| formula | symmetry | system | functional | remark | result | observed |
|---|---|---|---|---|---|---|
| Sn₃Si₂ | R-3m | - | r2SCAN+SOC | - | near-Fermi-level density of states (DOS, window half-width ≈ 0.2 eV) 0.024 states/eV per atom | - |
| BaLaCd2Sn2 | P-3m1 | - | DFT (PBEsol) | - | ρ × λ parallel to the c axis 109.3 10⁻¹⁶ Ω m² | - |
| Cu₃AsTe₂Se₂ | C2 | +2% [001] uniaxial strain | DFT (PBEsol) | without LO-TO splitting | ω_max(Γ) 219 cm⁻¹ | - |
| YGa₂Cu₃O₆ | C2/m | - | r2SCAN meta-GGA | - | electron effective mass 0.55 m0 | - |
| yttrium disilicide (YSi₂) | P6/mmm | - | HISS | - | volume per atom 18.7 A^3/atom | volume = 17.71 Å³/atom (diffraction) |
| Au₂HPS₄ | P1 | - | DFT (PBEsol) | - | total (electronic + ionic) dielectric constant 7.7 | - |
| RbKAu₂C₄ | I4/mmm | - | PBEsol+D3(BJ) | doubtful | electron effective mass 0.48 m0 | - |
| Ti4GaO2S | P-6m2 | - | DFT (PBEsol) | - | lowest zone-centre optic mode frequency (negative when imaginary) 93.04 cm⁻¹; phonon-induced electrical resistivity parallel to the basal plane at 300 K 144.5 μΩ-cm; e-ph resistivity at 300 K (I ∥ c) 146.6 μΩ-cm; EPC constant λ 1.123; mean free path of electrons at 300 K 1.539 nm | - |
| BaAu2O2 | I41/amd | - | DFT (PBEsol) | - | volume per atom 18.5 A^3/atom | - |
| ZrAu | P4/mmm | - | PBEsol+SOC | - | near-Fermi-level density of states (DOS, window half-width ≈ 0.2 eV) 1.059 states/eV per atom; mean Fermi velocity ⟨v_F⟩ 5.180 10⁵ m/s | - |
| FeCo | Amm2 | - | AM05 | doubtful: it includes the strain energy of another functional's geometry | enthalpy of formation 0.06 eV/atom | - |
| TaNbRuCu | P2/m | - | BEEF-vdW | - | volume per atom 15.7 A^3/atom | - |
| Sr₂Mg₄Bi₃Sb | Amm2 | - | PBEsol+D3(BJ) | - | enthalpy of formation -0.59 eV/atom | - |
| RuCoPbO6 | P312 | at 4 GPa | HSE06 hybrid DFT | - | largest single-site spin moment (m_max) 1.767 μ_B | - |
| Ag2Zn | Fmmm | - | DFT (PBEsol) | - | lowest zone-centre optic mode frequency (negative when imaginary) 104.0 cm⁻¹ | - |
| Sc₄Zn₃CuSn₄ | Imm2 | - | r2SCAN meta-GGA | - | ρ 6.475 g/cm³; average nearest-neighbor distance 2.752 Å; a 4.532 Å; unit-cell parameter b 13.23 Å; lattice parameter c 7.823 Å; mean distance between the copper site and the 3 closest atoms 2.579 Å | - |
| LaLuO3 | Pnma | - | rev-vdW-DF2 | - | calculated lowest direct band-gap energy E_dir 4.570 eV | optical gap = 5.6 eV (perovskite) |
| RbAgHfF₆ | P312 | - | r2SCAN meta-GGA | - | volume per atom 20.0 A^3/atom | - |
| SrPb₂SnTe₄ | P4/mmm | - | MACE-MPA-0 (machine-learned potential) | - | Voigt–Reuss–Hill shear modulus 20.02 GPa; aggregate Young's modulus Y (VRH) 51.05 GPa; stiffness matrix element C11 64.43 GPa; stiffness matrix element C12 36.85 GPa; stiffness matrix element C13 11.60 GPa; stiffness matrix element C33 91.06 GPa | - |
| wolframite-type magnesium tungstate | - | (001) biaxial strain, ε = +1.6% | r2SCAN meta-GGA | - | lowest zone-centre optic mode frequency (negative when imaginary) 92.26 cm⁻¹; mean high-frequency relative permittivity 4.047; isotropically averaged refractive index n(λ → ∞) 2.012 | unstrained MgWO4 (P2/c): refractive index = 1.988 (at 633 nm, least principal value, prism coupler) |
| Sn₂S₅ | C2/m | - | r2SCAN meta-GGA | - | electron effective mass 0.49 m0 | - |
| Ca₃MgTe₄ | Pm-3m | - | TM | - | volume per atom 30.5 A^3/atom | - |
| Sn₃Ge₂C | I-4m2 | - | r2SCAN meta-GGA | - | calculated VBM–CBM gap 0.00 eV | - |
| ZrCu₂Zn | Fm-3m | - | vdW-DF-C09 | without LO-TO splitting | ω_max(Γ) 240 cm⁻¹ | - |
| CuInGa₄S₈ | P-42m | in the CuInGa₄Se₈ lattice | r2SCAN meta-GGA | - | average nearest-neighbor distance 2.364 Å; mean distance between the sulfur site and the 3 closest atoms 2.393 Å | - |
| CaBePH | P3m1 | - | r2SCAN0 | - | calculated VBM–CBM gap 2.72 eV | - |
| AgSnGaF₆ | P312 | (11-20) biaxial strain, ε = -3% | DFT (PBEsol) | - | strain energy E_s 1.313 meV/atom; mean biaxial stress (tension positive) -0.429 GPa | - |
| Sc₂SSe₂ | Immm | - | r2SCAN0 | - | calculated VBM–CBM gap 2.17 eV | - |
| YInSc₂Te₂ | P4mm | (001) biaxial strain, ε = +1.6% | DFT (PBEsol) | - | lowest zone-centre optic mode frequency (negative when imaginary) 35.57 cm⁻¹ | - |
| PbNi2Sn2O7 | I4/mmm | on the lattice of BaNi2Sn2O7 | DFT (PBEsol) | - | near-Fermi-level density of states (DOS, window half-width ≈ 0.4 eV) 0.164 states/eV per atom; spin polarization near the Fermi level -16.33 %; largest single-site spin moment (m_max) 1.494 μ_B | - |
| PdPtSn₂S₈ | P-1 | - | DFT (PBEsol) | - | electron effective mass 0.57 m0 | - |
| K₂PdSe₂ | Cmc2₁ | - | r2SCAN+D3(BJ)-ATM | doubtful | harmonic mean of the directional hole effective masses 1.608 m0 | - |